## MnV2O5 (space group Cmcm)
r2SCAN+U results
maximum local moment m_max: 3.94 μB
magnetisation μ0M: 0.00 T
lowest energy among non-FM spin configurations, referenced to FM: -12 meV per magnetic atom

## CrAlCa2O5 (space group Ima2, #46), (101) surface
r2SCAN results
remark: may be polar
surface energy γ: 1.73 J/m2

## K2Zr(BO3)2 (space group R-3m)
HSE06 results
calculated bandgap: 5.30 eV

## Li2CsSb (space group Fm-3m, #225)
r2SCAN+rVV10 results
formation energy from the elements: -0.46 eV/atom

## CF4 (space group C2/c, #15)
HSE06 results
calculated smallest direct gap: 12.23 eV

## Pt3Ca2O8 (space group R-3m, #166)
r2SCAN results
incompressibility: 133 GPa

## ScPd2Ga (space group Fm-3m)
r2SCAN+rVV10 results
calculated bandgap: 0.00 eV

## Y2Ru2O7 (space group Fd-3m), (211) surface
r2SCAN results
remark: may be polar
surface energy γ: 1.77 J/m2

## C15 Pt2Sr
r2SCAN results
formation energy from the elements: -0.95 eV/atom

## Co19Zr5P12 (space group P-62m, #189)
r2SCAN results
total magnetic moment per atom: 0.34 μ_B/atom

## AlRh2Ti3 (space group Fd-3m, #227)
r2SCAN results
density ρ: 6.68 g/cm³
cohesive energy per atom: 5.48 eV/atom
DOS at EF: 0.709 per eV per atom

## MnZn4Se4S (space group Imm2, #44)
r2SCAN results
formation energy from the elements: -0.89 eV/atom

## Rh2LaLiAs2 (space group P-3m1, #164)
the RPA on formation and cohesion (on r2SCAN's orbitals) results
remark: from grey As
formation energy in the random phase approximation: -0.936 eV/atom

## CaBa3P2Cl2 (space group Cm, #8)
r2SCAN+rVV10 results
shear modulus: 17 GPa
Young modulus: 42 GPa

## Al2CaSb2O7 (space group R32, #155)
AFQMC on cohesion (against r2SCAN) results
auxiliary-field quantum Monte Carlo correction to the cohesive energy: -0.03 eV/atom

## MoCu3Se4 (space group P-43m, #215)
r2SCAN+rVV10 results
density ρ: 5.76 g/cm³
signed distance to the hull of all other phases (positive above): 77 meV/atom
cohesive energy per atom: 3.97 eV/atom
DOS at EF: 0.50 per eV per atom

## NbTe4 (space group P4/mcc)
r2SCAN+rVV10 results
density ρ: 6.80 g/cm³
signed distance to the hull of all other phases (positive above): 18 meV/atom
cohesive energy per atom: 3.72 eV/atom
DOS at EF: 0.29 per eV per atom

## CrGeSbO6 (space group P-421m, #113)
r2SCAN+U results
total magnetic moment per atom: 0.00 μ_B/atom

## wurtzite-kesterite ZnCu2SiS4
HSE06 results
formation energy from the elements: -0.70 eV/atom

## CsLiSO3·2H2O (space group Cm)
r2SCAN results
density ρ: 2.79 g/cm³
signed distance to the hull of all other phases (positive above): 45 meV/atom
cohesive energy per atom: 3.87 eV/atom

## CoB (space group Pnma), (210) surface, no spin
r2SCAN results
surface energy γ: 2.43 J/m2

## Ag2CdGeSe4 (space group Pc)
HSE06 results
total magnetic moment per atom: 0.00 μ_B/atom

## L12 AlNi3
the RPA on formation and cohesion (on r2SCAN's orbitals) results
cohesive energy in the random-phase approximation: 4.43 eV/atom
formation energy in the random phase approximation: -0.427 eV/atom
measured: cohesive energy 4.62 eV per atom (L1_2), formation enthalpy -37.5 kcal/mol (L1_2)

## CoNi2Cs2Se4 (space group P-1, #2)
HSE06 results
calculated smallest direct gap: 2.22 eV
density ρ: 4.84 g/cm³
signed distance to the hull of all other phases (positive above): 75 meV/atom

## Co2PuB2 (space group I4/mmm, #139)
r2SCAN results
formation energy from the elements: -0.40 eV/atom

## Sn4Ni (space group Ccce, #68), without spin polarization
r2SCAN+rVV10 results
formation energy from the elements: -0.05 eV/atom

## V4Mo2O13 (space group P1)
r2SCAN+U results
remark: the magnetic order is undecided
maximum local moment m_max: 1.42 μB
magnetisation μ0M: 0.30 T
lowest energy among non-FM spin configurations, referenced to FM: 1 meV per magnetic atom

## Ti3Si2 (space group P4/mbm)
r2SCAN results
shear modulus: 113 GPa
Young modulus: 271 GPa

## ErCrO3 (space group Pnma)
r2SCAN+U results
remark: 4f moments left out
maximum local moment m_max: 2.37 μB
magnetisation μ0M: 0.00 T
lowest energy among non-FM spin configurations, referenced to FM: -22 meV per magnetic atom
measured: ordered moment 5.2 μB (for Er, 4.2 K)

## AgBaP (space group P63/mmc, #194)
r2SCAN results
V/N: 26.2 Å^3/atom
measured: volume 25.76 Å³/atom (diffraction)

## GaV3N (space group Cmcm, #63), without spin polarization
r2SCAN results
formation energy from the elements: -0.77 eV/atom

## RhLa2Si3 (space group P6/mmm, #191)
r2SCAN results
density ρ: 5.93 g/cm³
signed distance to the hull of all other phases (positive above): -60 meV/atom
cohesive energy per atom: 5.54 eV/atom
DOS at EF: 0.35 per eV per atom